Calculated properties

We ran DFT (LDA) on ordered Mg0.5Zn0.5O (P-4m2) and found that its volume is 12 Å³/atom.
When a sheet of InSe (+1.6% uniaxial strain in its plane, at right angles to a shortest lattice vector) is calculated with DFT-PBEsol, the theoretical band gap is 1.6 eV.
When InB3N3P (Pmm2) is calculated with r2SCAN+D3(BJ) (remark: doubtful), the hole mass (harmonic mean over directions) is 0.560 m_e.
We ran DFT (r2SCAN) on Au3CuSn4 (P2/m) (-2.4% biaxial strain in the (010) plane) (remark: doubtful) and found that its energy relative to the unstrained cell is 10.34 meV/atom.
We ran DFT (r2SCAN) on Co3Sn2 (R-3m) and found that its theoretical band gap is 0.0 eV.
When ordered Hf0.25Zr0.75O2 (P-42m) is calculated with r2SCAN+D3(BJ) (remark: without LO-TO splitting), the highest zone-center phonon is 724 cm-1.
When intermetallic NbNi2Zn (P4/mmm) is calculated with DFT-PBEsol, the density is 9.048 g/cm³, the mean distance to the nearest neighbour is 2.528 Å, the lattice constant a is 2.730 Å, the lattice constant c is 6.786 Å and the mean distance from the Zn site to its 14 nearest neighbours is 2.684 Å.
We ran DFT-PBE on Na4AgCl5 (Immm) (-0.5% uniaxial strain along [010]) (remark: doubtful) and found that its hole mass (harmonic mean over directions) is 1.579 m_e.
We ran Vashishta (force field) on orthorhombic tridymite (SiO2) (C2221) (uniaxial [010] strain of +3%) and found that its volume is 15 Å³/atom. As measured, unstrained SiO2 (C2221) has a volume of 15.08 Å³/atom (diffraction).
We ran DFT-PBEsol on In7N2P3As2 (Cm) and found that its shortest distance from As to its first shell of neighbours is 2.582 Å and its longest distance from As to its first shell of neighbours is 2.638 Å.
When Zn2STe (P3m1) is calculated with DFT-PBEsol, the volume is 23 Å³/atom.
When Pb2Si3C4Ge (P3m1) is calculated with DFT-PBE (remark: doubtful: it includes the strain energy of another functional's geometry), the formation energy is 0.3 eV/atom.
When ScBiAl2O6 (scandium bismuth aluminum oxide) (R3) is calculated with DFT (r2SCAN), the volume is 10 Å³/atom.
When YScAlN3 (yttrium scandium aluminum nitride) (Imm2) (P = 4 GPa) is calculated with DFT (r2SCAN), the theoretical band gap is 0.9 eV.
When ordered Ga0.5Al0.5Sb (P-4m2) is calculated with DFT-PBE, the elastic constant C33 is 74.42 GPa, the elastic constant C44 is 36.16 GPa, the Poisson's ratio (Hill average) is 0.245, the Vickers hardness (empirical estimate) is 4.385 GPa, the longitudinal speed of sound in a polycrystal is 4.283 km/s and the transverse speed of sound in a polycrystal is 2.490 km/s. As measured, Ga0.5Al0.5Sb (alloy, F-43m) has a Knoop hardness of 335 kgf/mm², or 3.29 GPa (polycrystal).
We ran DFT (r2SCAN) on Ca2RuO4 (Cmce) (-2% biaxial strain in the (001) plane) and found that its magnetic moment is 0.3 μB/atom.